First-principles data

ordered In0.25Ga0.75Se0.25S0.75 in P3m1, +1.6% biaxial strain in the (0001) plane / DFT-LDA / volume per atom 23.0 Å³ per atom
Cr2NF in R-3m, on the lattice of Fe2NF / GGA-PBEsol (remark: doubtful) / mean NN distance 1.886 Å / ⟨d⟩ from the Cr site to its 4 NNs 1.906 Å
ordered Sn0.5Ge0.25Si0.25O2 in Pmmm / GGA-PBE / first-shell Si bond distance (max.) 1.963 Å
AgCu2Ga in F-43m, on the lattice of AgCu2Al / MACE-MPA-0 (machine-learned potential) (remark: without LO-TO splitting) / highest-frequency Γ mode without LO–TO splitting 182 cm⁻¹
ordered W0.25Mo0.75Te2 in Imm2, -1% biaxial strain in the (010) plane / DFT-LDA / calculated direct band gap 0.872 eV
CoSrPO2 in P4/mmm / GGA-PBEsol / density 5.084 g/cm^3 / mean NN distance 2.211 Å / lattice parameter a 4.077 Å / unit-cell parameter c 4.117 Å / ⟨d⟩ from the P site to its 2 NNs 2.058 Å
V3NbO8 in Pmmm, +4.5% shear strain between [100] and [010] / SevenNet-0 (machine-learned potential) / energy difference ΔE with respect to the unstrained lattice 1.839 meV atom⁻¹ / shearing stress 1.588 GPa
rutile germania in P42/mnm / RPBE (remark: doubtful: it includes the strain energy of another functional's geometry) / E_f -1.40 eV atom⁻¹ [lab value: formation enthalpy = -580.1 kJ/mol, or -2.004 eV/atom (298.15 K)]